DFT results

[r²SCAN] Ba4Mn2Ti2O11 [P42/mmc]: average volume per atom = 13 Å³/atom
[r2SCAN+rVV10] GeS4 [P21]: average volume per atom = 25 Å³/atom
[r²SCAN] CsCl-type RhZn, NM calculation: average volume per atom = 13 Å³/atom
[r2SCAN+rVV10] Ru(SCN)2 [C2/m, No. 12]: average volume per atom = 15 Å³/atom
[r²SCAN] AlBO3 (aluminum orthoborate) [C2/c, No. 15]: average volume per atom = 8 Å³/atom; vs expt.: AlBO3 (R-3c): volume 7.91 Å³/atom (diffraction)
[r2SCAN+U+rVV10] BiV3O6 [Pbcm, No. 57]: average volume per atom = 11 Å³/atom
[r2SCAN+U] Zn2Mn2Nb2O9 [P-3c1, No. 165]: average volume per atom = 11 Å³/atom; vs expt.: Zn2Mn2Nb2O9 (P3c1): volume 11.46 Å³/atom (diffraction)
[r2SCAN+rVV10] PtHfTeSe6 [P1]: average volume per atom = 27 Å³/atom
[r2SCAN+rVV10] CoScVS4 [C2, No. 5]: average volume per atom = 19 Å³/atom
[r²SCAN] Mn4Rh2Cu2N [I4/mmm]: average volume per atom = 12 Å³/atom
[r2SCAN+rVV10] Zn3O2S [P42/mnm]: average volume per atom = 15 Å³/atom
[r2SCAN+rVV10] Ti2SnO6 [P2/c, No. 13]: average volume per atom = 11 Å³/atom